DFT results

Q: What does AM05 give for Ir2Al9 (space group P21/c)?
A: The density of states within about 0.4 eV of the Fermi energy is 0.227 states/eV per atom.

Q: What does MACE-MPA-0+D3(BJ) (machine-learned potential) give for zirconium germanate (space group I-4m2)?
A: The stiffness matrix element C44 is 45.26 GPa, the isotropic Poisson ratio (VRH) is 0.358, the isotropic aggregate V_P is 7.008 km s⁻¹, the v_t (polycrystal) is 3.294 km s⁻¹ and the Debye temperature Θ_D from the average sound velocity is 472.2 K.

Task: estimate the r2SCAN result for Pd6AlBBi (space group P-6) (-3.6% uniaxial strain along [0001], other dimensions held).
Answer: density of states within about 0.2 eV of the Fermi energy 0.294 states/eV per atom and uniaxial stress (tension positive) -9.167 GPa

Task: estimate the CHGNet 0.3.0 (machine-learned potential) result for δ′-LiAl3 (space group Pm-3m).
Answer: lowest zone-center optical phonon frequency (negative if imaginary) 149.1 1/cm

Q: What does MACE-MPA-0 (machine-learned potential) give for PZT 50/50 (space group I4/m) (-1.5% biaxial strain in the (001) plane)?
A: The volume per atom is 13.3 Å³/atom.

Task: estimate the r2SCAN result for TaGeSi (space group Fdd2) (+1.5% uniaxial strain along [100]).
Answer: longest Si bond length in the first coordination shell 3.310 Å and average Poisson strain -0.324 %

Q: What does PBEsol give for Pb2HfTiO6 (space group I4mm) (at 7.5 GPa)?
A: The calculated band gap is 2.26 eV.

Task: estimate the PBEsol result for Ni2Ge3 (space group P-3m1).
Answer: volume per atom 14.3 Å³/atom

Q: What does r2SCAN give for BaSr2Ge3O9 (space group P4/mmm) (+1.5% biaxial strain in the (110) plane)?
A: The ε_⊥ (normal to the (110) plane) is -0.658 %.

Task: estimate the mBJ result for scandium aluminate (space group Cm) (remark: doubtful).
Answer: effective mass of electrons 2.04 m_e

Task: estimate the mBJ result for CdGa2S4 (space group Fd-3m) (+2.4% uniaxial strain along [001]) (remark: doubtful).
Answer: hole effective mass (harmonic mean over directions) 0.840 m_e
In the lab, unstrained CdGa2S4 (I-4) shows a hole mass of 0.59 m_e (single crystal, 10 K, analysis of measured exciton spectra).

Task: estimate the PBEsol result for copper(II) oxide (space group F-43m).
Answer: density of states within about 0.2 eV of the Fermi energy 1.144 states/eV per atom, mean Fermi velocity ⟨v_F⟩ 2.836 10⁵ m/s, G_VRH 18.81 GPa, Hill-averaged Young's modulus 54.27 GPa, stiffness matrix element C11 168.0 GPa and stiffness matrix element C12 153.8 GPa
As measured, CuO (C2/c) has a shear modulus of 47 GPa (polycrystal, measured elastic data extrapolated to full density) and a Young's modulus of 125 GPa (polycrystal, measured elastic data extrapolated to full density).